DFT results

Crystal & Space group & Case & Theory & Remark & Result & experiment \\
\hline
(001)-oriented NiBiSe surface & P2$_{1}$3, cubic & film thickness 9.2 Å & DFT-r2SCAN & - & electronic DOS in a window of about ±0.2 eV centered on the Fermi energy 0.513 states/eV per atom & - \\
Y$_{2}$Cu$_{3}$AlGa & Cm, monoclinic & - & r²SCAN+SOC & - & volume 18.0 Å³ per atom & - \\
La$_{2}$Au$_{3}$Ag & Fmmm, orthorhombic & - & DFT-HSE06 & - & electronic DOS in a window of about ±0.4 eV centered on the Fermi energy 0.634 states/eV per atom & - \\
HfH2Se2 & C2/m & (110) surface, 13.2 Å film & DFT-HSE06 & - & ionization energy 6.83 eV & - \\
MgCdSeTe & R3m, rhombohedral & - & DFT-PBEsol & - & lowest optical-branch frequency at the BZ center (negative for an imaginary mode) 38.32 cm⁻¹ & - \\
K3Cl2I & P-3m1 & (11-20) surface, 11.4 Å film & rVV10 & doubtful: it includes the strain energy of another functional's geometry & γ$_{surf}$ 0.31 J/m^2 & - \\
TaNb2Mo3 & Cmm2 & (010) surface, 11.4 Å film & DFT-PBEsol & - & γ$_{surf}$ 2.79 J/m^2 & - \\
Ti2RuNi2Al5 & P4/mmm & (110) surface, 4.1 Å film & DFT-r2SCAN & - & γ$_{surf}$ 1.88 J/m^2 & - \\
In$_{2}$Ga$_{2}$AlN$_{5}$ & Cm, monoclinic & - & WC & - & calculated largest gap near E$_{F}$ 0.789 eV; calculated HOMO-LUMO energy gap ΔE$_{HL}$ 0.789 eV & - \\
L10 FeNi & P4/mmm & - & DFT-PBEsol & - & volume 10.7 Å³ per atom & volume = 11.49 Å³/atom (diffraction) \\
Co$_{4}$Cu$_{5}$ & I4/mmm, tetragonal & - & DFT-PBEsol & - & electronic DOS in a window of about ±0.4 eV centered on the Fermi energy 0.869 states/eV per atom; spin polarization near E$_{F}$ -63.06 %; largest atomic spin magnetic moment 1.567 μ_B & - \\
Nb4NiP & P4/mcc & (101) surface, 7.7 Å film & HISS & - & electron work function 4.11 eV & - \\
LaY$_{5}$Al$_{4}$ & P4/mmm, tetragonal & neutral yttrium vacancy defect (Vac$_\text{Y}$) (site 3 of 3), 40-atom supercell, elemental reference states & PET-OMat-S (machine-learned potential) & - & energy of formation 1.60 eV & - \\
RhPtNi$_{2}$Ge$_{2}$ & P4mm, tetragonal & neutral rhodium on the nickel site (Rh$_\text{Ni}$), 24-atom supercell, elemental reference states & SCAN+rVV10 & doubtful: it includes the strain energy of another functional's geometry & energy of formation 0.17 eV & - \\
PtAu$_{15}$ & P$\bar{6}$m2, hexagonal & substitutional zinc on the gold site (Zn$_\text{Au}$) (site 2 of 5), 6.67% Zn substitution & r²SCAN-L & - & electronic DOS in a window of about ±0.4 eV centered on the Fermi energy 0.300 states/eV per atom & - \\
CaTlI3 & P21/m & sheet, 4 layers & SOGGA & - & calculated E$_{g}$ 3.03 eV & - \\
ScTi$_{3}$Co$_{16}$Au$_{4}$ & P$\bar{4}$3m, cubic & - & SevenNet-0 (machine-learned potential) & - & compression modulus 164 GPa & - \\
Sn$_{3}$PtS$_{6}$Te$_{2}$ & Cm, monoclinic & substitutional aluminum on the tin site (Al$_\text{Sn}$) (next to 4 S and 2 Te), 1/12 substitution & MACE-MPA-0 (machine-learned potential) & - & ΔE$_{sub}$ -1.08 eV & - \\
β-ZnMoO$_{4}$ & - & substitutional silicon on the zinc site (Si$_\text{Zn}$), 1/4 substitution & BEEF-vdW & doubtful: differences from other cells or methods may come from unequal k-meshes, smearings or other settings & largest atomic spin magnetic moment 0.000 μ_B & - \\
(311)-oriented L12 TaCo$_{3}$ surface & - & film thickness 5.4 Å & DFT-HSE06 & - & magnetization M 0.85 Bohr magnetons per atom & - \\
(101)-oriented La$_{2}$YSb$_{2}$ surface & P4/mbm, tetragonal & film thickness 7.7 Å & DFT-PBEsol & - & avg. NN distance r$_{NN}$ 3.090 Å; film thickness (nucleus to nucleus) 6.834 Å; closest atom–atom distance 2.994 Å & - \\
Mg$_{3}$Ga$_{13}$ & Amm2, orthorhombic & neutral gallium vacancy defect (Vac$_\text{Ga}$) (site 1 of 7), 32-atom supercell & DFT-HSE06 & - & electronic DOS in a window of about ±0.4 eV centered on the Fermi energy 0.336 states/eV per atom & - \\
chalcopyrite CuBSe$_{2}$ & I$\bar{4}$2d, tetragonal & substitutional ruthenium on the copper site (Ru$_\text{Cu}$), 1/8 substitution & DD-r²SCANH & doubtful & calculated largest gap near E$_{F}$ 0.330 eV; total spin magnetic moment of the cell 1 μ_B; largest atomic spin magnetic moment 0.686 μ_B & - \\
CaPuO4 & R-3m & (11-20) surface, 7.7 Å film & DFT-PBEsol & - & avg. NN distance r$_{NN}$ 2.065 Å; film thickness (nucleus to nucleus) 5.939 Å; closest atom–atom distance 1.898 Å & - \\